Simulation summary

Formula & Symmetry & System & Theory & Remark & Result & measured \\
\hline
KScHf2O6 & Amm2 & - & DFT (PBE) & - & calculated E$_g$ 3.4 eV & - \\
orthorhombic MnFe$_2$Pt$_4$Ni$_5$ & Pmmm, orthorhombic & +2% uniaxial strain along [100] & DFT (PBEsol) & - & a-axis length 3.713 Å; lattice constant b 3.679 Å; unit cell dimension c 10.98 Å; volumetric mass density 13.72 g cm⁻³; average nearest-neighbor distance ⟨d$_{NN}$⟩ 2.558 Å; shortest Mn–X distance (X in the first shell) 2.585 Å & - \\
rock-salt InN & Fm-3m & - & DFT-LDA & - & G$_{VRH}$ 109.3 GPa; VRH-averaged elastic modulus E 273.0 GPa; elastic constant C$_{11}$ 300.0 GPa; elastic constant C$_{12}$ 121.8 GPa; elastic constant C$_{44}$ 125.3 GPa & - \\
orthorhombic B$_2$NP & Pmm2, orthorhombic & at 1.5 GPa & GFN1-xTB (tight binding) & doubtful & harmonic mean of the directional hole effective masses 0.553 m₀ & - \\
orthorhombic PtPb$_4$ & Ccce, orthorhombic & on the lattice of PtSn4 & DFT (PBEsol) & - & average nearest-neighbor distance ⟨d$_{NN}$⟩ 2.772 Å; mean distance d$_{avg}$ of the 2 nearest atoms from the Pb site 2.797 Å & - \\
L10 NiFe & P4/mmm, tetragonal & - & PET-OMat-S (machine-learned potential) & without LO-TO splitting & highest phonon wavenumber at q = 0 (without LO–TO splitting) 283 cm^-1 & - \\
monoclinic In$_3$Al$_2$Sb$_5$ & C2, monoclinic & - & r2SCAN meta-GGA & - & calculated direct gap E$_g$,dir 0.790 eV & - \\
cubic perovskite SrTiO$_3$ & - & +1.2% uniaxial strain along [110] & rigid-ion Morse (force field) & - & volume 12 Å³/atom & unstrained SrTiO3 (Pm-3m): volume 11.91 Å³/atom (diffraction) \\
orthorhombic SnSeO$_4$ & Pnma, orthorhombic & - & DFT (PBEsol) & - & conduction-band effective mass 0.93 m₀ & - \\
rhombohedral Hg$_4$S$_3$Se & R$\bar{3}$m, rhombohedral & at 1.5 GPa & DFT (PBE) & - & a-axis length 3.950 Å; unit cell dimension c 38.83 Å; volumetric mass density 9.283 g cm⁻³; average nearest-neighbor distance ⟨d$_{NN}$⟩ 2.781 Å; mean distance d$_{avg}$ of the 6 nearest atoms from the Hg site 2.796 Å & - \\
ilmenite-type MgSnO$_3$ & - & - & DFT-LDA & - & calculated direct gap E$_g$,dir 3.095 eV & - \\
monoclinic In$_5$AlP$_6$ & Pm, monoclinic & - & PET-MAD-S 1.6+D3(BJ) (machine-learned potential) & - & formation energy from the elements -0.4 eV atom⁻¹ & - \\
orthorhombic AuInSnO$_4$ & Pmc2$_1$, orthorhombic & - & r2SCAN meta-GGA & doubtful & density of electronic states g(E) within roughly 0.4 eV on either side of the Fermi level 0.044 states/eV per atom & - \\
tetragonal SnCuO$_2$ & P4mm, tetragonal & - & WC & doubtful & density of electronic states g(E) within roughly 0.2 eV on either side of the Fermi level 0.325 states/eV per atom & - \\
cubic BaCaTi$_2$O$_6$ & Fm$\bar{3}$m, cubic & +1.5% biaxial strain in the (111) plane & optB88-vdW & doubtful: the result may have an error that comes from the set-up or the analysis & harmonic mean of the directional hole effective masses 1.228 m₀ & - \\
tetragonal FeCo$_3$PtNi$_3$ & P$\bar{4}$m2, tetragonal & - & MACE-MPA-0 (machine-learned potential) & - & G$_{VRH}$ 104.9 GPa; VRH-averaged elastic modulus E 269.3 GPa; elastic constant C$_{11}$ 300.2 GPa; elastic constant C$_{12}$ 154.8 GPa; elastic constant C$_{13}$ 166.1 GPa; elastic constant C$_{33}$ 298.5 GPa & - \\
tetragonal Na$_2$NiO$_2$ & I4/mmm, tetragonal & - & MACE-MPA-0 (machine-learned potential) & doubtful: it relaxed to a cell whose proportions differ from the given one's by over 8%; without LO-TO splitting & highest phonon wavenumber at q = 0 (without LO–TO splitting) 764 cm^-1 & - \\
LuScMn2O6 & P-3m1 & - & DFT (PBEsol) & - & volumetric mass density 6.255 g cm⁻³; average nearest-neighbor distance ⟨d$_{NN}$⟩ 1.955 Å; a-axis length 3.407 Å; unit cell dimension c 11.24 Å; mean distance d$_{avg}$ of the 6 nearest atoms from the Lu site 2.195 Å & - \\
monoclinic GeSiN$_2$O & Cm, monoclinic & - & PBE0 & - & calculated E$_g$ 6.1 eV & - \\
trigonal Cd$_2$Ga$_2$O$_5$ & P$\bar{3}$m1, trigonal & at 6 GPa & DFT-LDA & - & calculated E$_g$ 0.7 eV & - \\
HgCd7S6Se2 & Cm & - & Stillinger-Weber (force field) & - & G$_{VRH}$ 36.38 GPa; VRH-averaged elastic modulus E 90.71 GPa & - \\
monoclinic HfTiSiGe & Pm, monoclinic & - & PET-OMat-S (machine-learned potential) & - & volume 17 Å³/atom & - \\
NiAs-type PtSn & P6$_3$/mmc, hexagonal & -3% uniaxial strain along [11-20] & optB88-vdW & - & volume 21 Å³/atom & unstrained PtSn (P63/mmc): volume 19.81 Å³/atom (diffraction) \\
TaMo & Pm-3m & - & EAM (force field) & - & compression modulus 218 GPa & - \\
tetragonal TaTe$_4$ & P4/mcc, tetragonal & - & DFT-LDA & - & lowest optical phonon frequency at Γ (imaginary shown as negative) 72.52 cm^-1 & - \\
triclinic Al$_2$Ga$_4$P$_3$As$_3$ & P1, triclinic & -1% uniaxial strain along [010] & DFT (PBEsol) & doubtful: the result may have an error that comes from the set-up or the analysis & harmonic mean of the directional hole effective masses 0.199 m₀ & - \\
tetragonal LaVO4 & I41/amd & +2% biaxial strain in the (100) plane & DFT (PBEsol) & - & E$_{strained}$ − E$_{unstrained}$ 9.609 meV/atom; mean biaxial stress (tension positive) 5.155 GPa & - \\
tetragonal CoNi$_2$Si$_6$ & I4/mmm, tetragonal & - & RPBE & - & calculated E$_g$ 0.0 eV & - \\
tetragonal ZrHfO$_4$ & P$\bar{4}$m2, tetragonal & -2% biaxial strain in the (001) plane & PET-MAD-S 1.6 (machine-learned potential) & - & E$_{strained}$ − E$_{unstrained}$ 16.97 meV/atom; mean biaxial stress (tension positive) -12.46 GPa & - \\
trigonal Mg$_4$Sn$_3$SiAs$_8$ & P3m1, trigonal & - & MS2 & doubtful: it includes the strain energy of another functional's geometry & formation energy from the elements -0.3 eV atom⁻¹ & - \\
monoclinic Sc$_5$GaN$_6$ & P2/m, monoclinic & - & RPBE & - & conduction-band effective mass 0.26 m₀ & - \\
tetragonal GdErV$_2$O$_8$ & I$\bar{4}$m2, tetragonal & - & DFT (PBE) & - & formation energy from the elements -2.9 eV atom⁻¹ & - \\